NiCuMoTi₃ [I4/mmm], -1% (110) biaxial strain by EAM (force field) (remark: without LO-TO splitting) -> top optical phonon 292 cm-1
Cu₂BeCl₄ [I4̄2m] by PET-OMat-S (machine-learned potential) (remark: without LO-TO splitting) -> top optical phonon 518 cm-1
PtPdIr₈ [P4/m] by MACE-MPA-0 (machine-learned potential) (remark: without LO-TO splitting) -> top optical phonon 189 cm-1
AgAuZr₄ [P4/mmm] by MACE-MPA-0 (machine-learned potential) (remark: without LO-TO splitting) -> top optical phonon 200 cm-1
Pd₇Ti [Fm3̄m] by SevenNet-l3i5 (machine-learned potential) (remark: without LO-TO splitting) -> top optical phonon 237 cm-1
Ga₂CoNb [P4/mmm], -3% uniaxial deformation along [100] by HSE06 (remark: without LO-TO splitting) -> top optical phonon 250 cm-1
Heusler Co₂MnSi [Fm3̄m], +4.5% (110) biaxial strain by MACE-MPA-0 (machine-learned potential) (remark: without LO-TO splitting) -> top optical phonon 338 cm-1
AgNbTa [P4/nmm] by PBEsol (remark: without LO-TO splitting) -> top optical phonon 243 cm-1
Pd₃Si₂ [R3̄m] by PBEsol (remark: without LO-TO splitting) -> top optical phonon 388 cm-1
rock-salt PbTe, +2.4% uniaxial deformation along [111] by PBEsol (remark: without LO-TO splitting) -> top optical phonon 45 cm-1; vs experimental value: unstrained PbTe (rock salt, Fm-3m): highest zone-centre phonon 18 cm⁻¹ (5 K, optical spectroscopy)
Ba2Zn2SiGe [P-6m2], on the lattice of Ba2Zn2SiSn by HSE06 (remark: without LO-TO splitting) -> top optical phonon 216 cm-1
CuBS2 [I-42d], +4.5% uniaxial strain along [001] by PBEsol (remark: without LO-TO splitting) -> top optical phonon 634 cm-1
SnZrO₄ [I4̄m2], +1.6% (001) biaxial strain by PBEsol (remark: without LO-TO splitting) -> top optical phonon 656 cm-1
ZnFr₄As₂ [R3̄m], constrained to the Fr₄ZnP₂ lattice by rVV10 (remark: without LO-TO splitting) -> top optical phonon 314 cm-1
PbPdF₆ [R3̄], +2% (0001) biaxial strain by r2SCAN (remark: without LO-TO splitting) -> top optical phonon 555 cm-1
RbHI₂ [I4/mcm], constrained to the CsHI₂ lattice by HSE06 (remark: without LO-TO splitting) -> top optical phonon 664 cm-1
Mg₃Ir₂Rh [P4/mmm], constrained to the RhNi₂Mg₃ lattice by HSE06 (remark: without LO-TO splitting) -> top optical phonon 369 cm-1
CsCl-type InRh [Pm3̄m], +1.6% (110) biaxial strain by PBEsol (remark: without LO-TO splitting) -> top optical phonon 187 cm-1
skippenite (Bi2Se2Te) [R-3m], +0.75% biaxial strain in the (0001) plane by LDA (remark: without LO-TO splitting) -> top optical phonon 165 cm-1; vs experimental value: unstrained Bi2Se2Te (rhombohedral tetradymite-type, R-3m): highest zone-centre phonon 159 cm⁻¹ (300 K, polarised micro-Raman)
Al₃PAsSb [Cm], pressure: 1.5 GPa by r2SCAN (remark: without LO-TO splitting) -> top optical phonon 429 cm-1
HfSnTe4 [P3m1] by rVV10 (remark: without LO-TO splitting) -> top optical phonon 163 cm-1
PbMgF₆ [R3̄], constrained to the CdPbF₆ lattice by PBEsol (remark: without LO-TO splitting) -> top optical phonon 540 cm-1
3R-MoS₂ [R3m], uniaxial [112̄0] strain of +3%, laterally clamped by r2SCAN+D3(BJ) (remark: without LO-TO splitting) -> top optical phonon 463 cm-1; vs experimental value: unstrained MoS2 (P63/mmc): highest zone-centre phonon 470 cm⁻¹ (300 K, infrared reflectivity)
HgPbTeSe [Cm] by r2SCAN (remark: without LO-TO splitting) -> top optical phonon 164 cm-1
InMg₃Ni₂Rh₂ [Fmmm], +1.5% (100) biaxial strain by PET-MAD-S 1.6 (machine-learned potential) (remark: without LO-TO splitting) -> top optical phonon 319 cm-1
PbNb2O6 [C2/m], +3% biaxial strain in the (001) plane by AM05 (remark: without LO-TO splitting) -> top optical phonon 822 cm-1
CoPtF6 [R-3], +1.6% biaxial strain in the (10-10) plane, other dimensions held by HSE06 (remark: without LO-TO splitting) -> top optical phonon 625 cm-1
BiCa₂Sb₂ [Immm], -2.4% (100) biaxial strain by PBEsol (remark: without LO-TO splitting) -> top optical phonon 199 cm-1
LaH₂I [P3̄m1], [112̄0]–[0001] shear strain: +5.4% by PET-MAD-S 1.6+D3(BJ) (machine-learned potential) (remark: without LO-TO splitting) -> top optical phonon 1027 cm-1
Cd₃Se₂Te [P3m1], -1.5% (0001) biaxial strain by HSE06 (remark: without LO-TO splitting) -> top optical phonon 199 cm-1
marcasite-type FeSe₂, +3% (010) biaxial strain by r2SCAN (remark: without LO-TO splitting) -> top optical phonon 305 cm-1
Co₅Nb [Cmmm] by r2SCAN (remark: without LO-TO splitting) -> top optical phonon 276 cm-1